According to PBEsol, orthorhombic InGaAlP3(010) surface [Imm2, orthorhombic] (d_slab = 7.9 Å) has a surface energy γ of 0.82 J/m². According to PBE+D3, thortveitite-type magnesium pyroarsenate(110) surface (d_slab = 5.2 Å) (remark: doubtful: it includes the strain energy of another functional's geometry) has a surface energy γ of 0.88 J/m². At the HSE06 level, a nanosheet of HfSe3 (hafnium triselenide) shows a conduction band minimum below the vacuum level of 4.84 eV. At the PBEsol level, tetragonal ordered Cu2Sb0.75As0.25 [P4mm, tetragonal] shows a DOS near EF (about ±0.4 eV) of 0.304 states/eV per atom. At the LDA level, the Li_Ni defect in orthorhombic VPtNi [Imm2, orthorhombic] (x_Li = 11.1%) shows a DOS near EF (about ±0.4 eV) of 0.839 states/eV per atom. At the r2SCAN level, orthorhombic BaAg2TiS4(010) surface [I222, orthorhombic] (d_slab = 3.5 Å) shows an IP of 5.95 eV. At the PBEsol level, Li2SrGeS4 [I-42m] shows a stiffness matrix element C44 of 25.03 GPa, a ν (Hill average) of 0.267, a polycrystalline longitudinal sound velocity of 5.036 km s⁻¹, a transverse sound velocity vt of the polycrystalline aggregate of 2.839 km s⁻¹ and a θD from the mean sound velocity of 344.1 K. According to PBEsol, trigonal CO2 (carbon dioxide) [P3_121, trigonal] has a unit-cell parameter a of 4.022 Å, a unit-cell parameter c of 4.585 Å, a ρ of 3.413 g/cc, a mean nearest-neighbour (NN) spacing of 1.393 Å and a minimum interatomic distance of 1.393 Å. In experiments on CO2 (cubic, Pa-3), the density is 1.56 g/cm³ (194 K). According to SevenNet-0 (machine-learned potential), the neutral Al_Mg defect in rhombohedral ordered MgGa0.5Al1.5O4 [R-3m, rhombohedral] (pure-element reservoirs, 28-atom supercell) has an E_f of 1.39 eV. According to HSE06, orthorhombic YScInN3(010) surface [Imm2, orthorhombic] (d_slab = 9.5 Å) has a theoretical Eg^dir of 2.594 eV. At the r2SCAN level, the S_Se defect in NaCl-type yttrium monoselenide (substituted fraction x = 1/16) shows a unit-cell parameter a of 5.747 Å, a mean dopant-site bond length (CN = 6) of 2.734 Å and a relative change in volume per atom of -0.629 %. According to MACE-MPA-0 (machine-learned potential), orthorhombic HfSnGeSiO8 [Imm2, orthorhombic] has a Voigt–Reuss–Hill shear modulus of 95.42 GPa, an isotropic Young's modulus in the Voigt–Reuss–Hill (VRH) scheme of 246.1 GPa and a highest zone-center phonon frequency of the computed cell of 835.2 cm⁻¹. At the PBE+U level, a neutral Li interstitial in HfVO4 [P21] (24-atom cell) shows a cell spin magnetic moment of 5 μB and a highest spin moment of any atom of 1.673 μB. According to r2SCAN, the neutral V_Al defect (4-fold site) in sillimanite (Al2SiO5) (cell size N_atoms = 32) has a mean outward relaxation of the nearest neighbours around the defect of 0.108 Å and a maximum host-atom displacement of 0.259 Å. At the r2SCAN level, rhombohedral ordered Ga0.25Al0.75P0.25As0.75 [R3m, rhombohedral] shows a theoretical widest band gap in the vicinity of the Fermi level of 1.568 eV and a theoretical occupied-unoccupied gap of 1.568 eV. According to PBE, the As_S defect in monoclinic InTaS2Se2 [P2_1/c, monoclinic] (x_As = 25%) (remark: doubtful: the average over energy may be far from the value at the Fermi level itself, and can even change the other way) has a DOS near EF (about ±0.4 eV) of 0.343 states/eV per atom. At the PBE level, tetragonal PtNiSi2(110) surface [P4mm, tetragonal] (d_slab = 9.2 Å) shows a DOS near EF (about ±0.2 eV) of 0.212 states/eV per atom. According to HSE06, GeP [C2/m] has a theoretical Eg^dir of 0.918 eV. When it is measured, the band gap is 0.9 eV. According to r2SCAN, the (11-20) surface of millerite (nickel monosulfide) [R3m, rhombohedral] (d_slab = 14.1 Å) has an E_vac − EF of 5.34 eV. At the PBE level, the (0001) surface of Mn3Sn [P63/mmc] (8.6 Å film) shows an E_vac − EF of 4.39 eV. According to PBE, tetragonal Ba4Zr2TiNbO12 [I4/mmm, tetragonal] (remark: doubtful) has a DOS near EF (about ±0.4 eV) of 0.182 states/eV per atom. According to PBE, the Cu_Zn defect in monoclinic ordered Mg0.75Zn0.25O [P2/m, monoclinic] (substituted fraction x = 1/4) has a cell spin magnetic moment of 1 μB and a highest spin moment of any atom of 0.586 μB. At the BLYP level, the (110) surface of cubic Li (lithium metal) [Im-3m, cubic] (d_slab = 12.1 Å) shows an E_vac − EF of 2.79 eV. Measurements on Li (bcc, Im-3m) find a work function of 2.9 eV (polycrystal, field emission). At the r2SCAN level, YV6Sn6 [P6/mmm] shows a formation energy of -0.26 eV per atom.